{"formula": "Li₂GeWO₆", "sg": "R3̄, #148", "case": "under biaxial strain of +2.4% in the (101̄0) plane", "xc": "LDA", "energy relative to the unstrained cell [meV/atom]": 12.41, "mean in-plane stress, positive in tension [GPa]": 8.578}
{"formula": "MoRhNi₂", "sg": "P3m1, #156", "xc": "vdW-DF-cx", "remark": "doubtful: it includes the strain energy of another functional's geometry", "energy of formation [eV per atom]": 0.0}
{"formula": "Nb₂O₅", "sg": "Pbam, #55", "xc": "PBE", "density [g/cm³]": 3.577, "mean distance to the nearest neighbour [Å]": 1.843, "lattice constant a [Å]": 5.706, "lattice constant b [Å]": 12.10, "lattice constant c [Å]": 3.575, "shortest distance from Nb to another atom [Å]": 1.783, "measured": "Nb2O5 (phase not stated): density = 4.47 g/cm³ (given as specific gravity)"}
{"formula": "SiC", "sg": "Ama2, #40", "xc": "PBEsol", "volume [Å³ per atom]": 11, "measured": "SiC (R3m): volume = 10.34 Å³/atom (diffraction)"}
{"formula": "MoZrTaSe₆", "case": "nanosheet", "xc": "LDA", "remark": "doubtful", "work function [eV]": 5.3}
{"formula": "Na₂CaOF₂", "sg": "P4/mmm, #123", "case": "under biaxial strain of +0.5% in the (001) plane", "xc": "HSE06@PBE", "calculated band gap [eV]": 3.8}
{"formula": "HfMoCN", "sg": "P3m1, #156", "xc": "PBE", "volume [Å³ per atom]": 11}
{"formula": "Pb₃Hg₃Se₂Te₄", "sg": "P3m1, #156", "xc": "PET-MAD-S 1.6 (machine-learned potential)", "remark": "without LO-TO splitting", "top optical phonon [cm⁻¹]": 152}
{"formula": "GeSi₆", "sg": "R3m, #160", "case": "+3% shear, axes [112̄0] and [11̄00]", "xc": "Tersoff (force field)", "energy relative to the unstrained cell [meV/atom]": 3.326, "shear stress [GPa]": 1.747}
{"formula": "VCr₂MoN₄", "sg": "Pmm2, #25", "xc": "SevenNet-0 (machine-learned potential)", "volume [Å³ per atom]": 9}
{"formula": "Li₂VF₆", "sg": "P4₂/mnm, #136", "xc": "r2SCAN", "largest spin moment on one atom [μB]": 0.970}
{"formula": "Ti₂Ni", "sg": "Fd3̄m, #227", "case": "[001] axis strained uniaxially by -2.4%", "xc": "r2SCAN", "density of states within about 0.4 eV of the Fermi level [states/eV per atom]": 1.301}
{"formula": "ScInN₂", "sg": "P3m1, #156", "case": "at 5 GPa", "xc": "GW (G0W0 from PBE)", "calculated band gap [eV]": 2.3}
{"formula": "CsCu₄Se₃", "sg": "P4/mmm, #123", "xc": "LDA", "density of states at the Fermi level [states/eV per atom]": 0.372}
{"formula": "B2 NiAl", "sg": "Pm3̄m, #221", "xc": "PBE", "volume [Å³ per atom]": 12, "measured": "volume = 11.96 Å³/atom (diffraction)"}
{"formula": "TaTiN2", "sg": "P-6m2", "xc": "PBE", "volume [Å³ per atom]": 10}